Simulation summary

DFT-r2SCAN gives MgMn2Pd5 [I4/mmm] an average volume per atom of 15 Å^3/atom.
DFT-r2SCAN predicts that Ti8MoAl2 [C2/m] has an average volume per atom of 17 Å^3/atom.
DFT-r2SCAN gives Hg4SiS6 [Cc] an average volume per atom of 24 Å^3/atom. Measurements on it find a volume of 22.96 Å³/atom (diffraction).
DFT-r2SCAN predicts that Y2MnRu2 [Immm] has an average volume per atom of 20 Å^3/atom.
DFT-r2SCAN predicts that Fe5Pd2Pt5 [C2/m] has an average volume per atom of 14 Å^3/atom.
DFT-r2SCAN predicts that SrCd3Ti4O12 [Im-3] has an average volume per atom of 11 Å^3/atom.
DFT-r2SCAN predicts that V2Fe4Al3 [P-3m1] has an average volume per atom of 12 Å^3/atom.
r2SCAN+rVV10 gives C17H13NO3 [P-1] an average volume per atom of 9 Å^3/atom.
r2SCAN+rVV10 predicts that Li3PaBr2Cl6 [C2/m] has an average volume per atom of 25 Å^3/atom.
DFT-r2SCAN gives BaNH [Cmcm] an average volume per atom of 18 Å^3/atom.
DFT-r2SCAN predicts that BaTbIO6 [P312] has an average volume per atom of 17 Å^3/atom.
r2SCAN+rVV10 predicts that AgAtCl2 [C2/m] has an average volume per atom of 28 Å^3/atom.
DFT-r2SCAN gives La5Sn3P [P6_3/mcm] an average volume per atom of 32 Å^3/atom.
DFT-r2SCAN gives UPt2Si2 [P4/nmm] an average volume per atom of 18 Å^3/atom. Experimentally, UPt2Si2 (P4/nmm) has a volume of 17.07 Å³/atom (diffraction).
DFT-r2SCAN gives ScRuZn [I4mm] an average volume per atom of 16 Å^3/atom.
DFT-r2SCAN gives ZnIn4Ga5 [C2] an average volume per atom of 21 Å^3/atom.
r2SCAN+rVV10 predicts that PdPt2Se6 [P-31m] has an average volume per atom of 20 Å^3/atom.
DFT-r2SCAN gives NiCu3Al4 [P4/mmm] an average volume per atom of 13 Å^3/atom.
DFT-r2SCAN gives PdPtCu2 [P4/mmm] an average volume per atom of 13 Å^3/atom.
r2SCAN+rVV10 gives C8H18Cl4N2O4Pt [P21/c] an average volume per atom of 10 Å^3/atom.
DFT-r2SCAN gives BeCr2S4 [Fd-3m] an average volume per atom of 16 Å^3/atom.
DFT-r2SCAN gives Y8C3OSe3 [R-3m] an average volume per atom of 21 Å^3/atom.
r2SCAN+rVV10 predicts that VN3S2Cl2 [P-1] has an average volume per atom of 19 Å^3/atom.
DFT-r2SCAN predicts that KAc4F13 [I-4] has an average volume per atom of 16 Å^3/atom.
r2SCAN+U gives Na2Ni2CoO6 [C2/m] an average volume per atom of 10 Å^3/atom.
DFT-r2SCAN gives TaNb6V [Cmmm] an average volume per atom of 18 Å^3/atom.
DFT-r2SCAN predicts that Mg6PtAg5 [Cmmm] has an average volume per atom of 18 Å^3/atom.
DFT-r2SCAN gives GdMn12 [Imm2] an average volume per atom of 16 Å^3/atom. Experimentally, GdMn12 (I4/mmm) has a volume of 13.68 Å³/atom (diffraction).
DFT-r2SCAN gives CaAlTeO6 [P-31c] an average volume per atom of 12 Å^3/atom.
DFT-r2SCAN gives K3Li2IO6 [C2/m] an average volume per atom of 15 Å^3/atom.
DFT-r2SCAN gives SrNi2Zn [R-3m] an average volume per atom of 19 Å^3/atom.
DFT-r2SCAN predicts that Sr2CuO2F2 [I4/mmm] has an average volume per atom of 14 Å^3/atom.